Compound & Space group & Case & experiment & Theory & Remark & Result \\
\hline
SrCuInS3 & Cmcm & neutral Sr vacancy, 36-atom cell & - & HSE06 & - & computed largest eigenvalue gap in the neighborhood of the Fermi level 1.673 eV; computed ε(lowest unoccupied) − ε(highest occupied) 0.000 eV \\
Cd2 S1 Te5 Zn4 & P1 & Li at the Zn position (site 2 of 4), 1 of 8 replaced & - & EV93 & - & computed largest eigenvalue gap in the neighborhood of the Fermi level 1.571 eV; computed ε(lowest unoccupied) − ε(highest occupied) 0.000 eV \\
K2NiF4-type strontium orthotitanate & - & Ag at the Ti position, 1 of 5 replaced & undoped Sr2TiO4 (I4/mmm): band gap 3.25 eV (powder, photoelectrochemical photocurrent spectrum) & PBEsol & - & computed largest eigenvalue gap in the neighborhood of the Fermi level 1.403 eV; computed ε(lowest unoccupied) − ε(highest occupied) 0.291 eV \\
YAgS2 & Pnma & neutral Y vacancy, 32-atom cell & - & OFR2 & - & computed largest eigenvalue gap in the neighborhood of the Fermi level 1.767 eV; computed ε(lowest unoccupied) − ε(highest occupied) 0.000 eV \\
Ba3 O9 Sn1 Ti2 & Cmm2 & neutral O vacancy (next to 2 Ti), calculated in a cell of 30 atoms & - & SCAN0 & doubtful: the moment doesn't fit the electron count, so bands are partly filled on this k-mesh & computed largest eigenvalue gap in the neighborhood of the Fermi level 2.967 eV; computed ε(lowest unoccupied) − ε(highest occupied) 0.000 eV; cell spin magnetic moment 1.25 μB; maximum atom-resolved spin moment 0.185 μB \\
RbTlS & R3m & Na substituting for Rb, 1 in 12 & - & HISS & - & computed largest eigenvalue gap in the neighborhood of the Fermi level 2.390 eV; computed ε(lowest unoccupied) − ε(highest occupied) 2.390 eV \\
S1 Se7 Zn8 & P3m1 & - & - & DD-RSH-CAM & - & computed largest eigenvalue gap in the neighborhood of the Fermi level 3.046 eV; computed ε(lowest unoccupied) − ε(highest occupied) 3.046 eV \\
Ga7 In1 Se6 Te2 & P3m1 & neutral H at an interstitial site, calculated in a cell of 48 atoms & - & HSE06+D3(BJ) & - & computed largest eigenvalue gap in the neighborhood of the Fermi level 0.671 eV; computed ε(lowest unoccupied) − ε(highest occupied) 0.000 eV \\
RbSrSb & P4/nmm & - & - & N12 & - & computed largest eigenvalue gap in the neighborhood of the Fermi level 1.011 eV; computed ε(lowest unoccupied) − ε(highest occupied) 1.011 eV \\
Ga1 O6 Sc3 & Cmc2$_{1}$ & - & - & HSE06 & - & computed largest eigenvalue gap in the neighborhood of the Fermi level 5.842 eV; computed ε(lowest unoccupied) − ε(highest occupied) 5.842 eV \\
Mg2 O5 W1 & Cmcm & F at the O position (3-fold site), 1 of 30 replaced & - & DD-r²SCANH & doubtful & computed largest eigenvalue gap in the neighborhood of the Fermi level 2.656 eV \\
hexagonal YGaO$_{3}$ & P6$_{3}$cm & Nb at the Ga position, 1 of 6 replaced & - & r²SCAN & - & computed largest eigenvalue gap in the neighborhood of the Fermi level 1.915 eV; computed ε(lowest unoccupied) − ε(highest occupied) 1.450 eV \\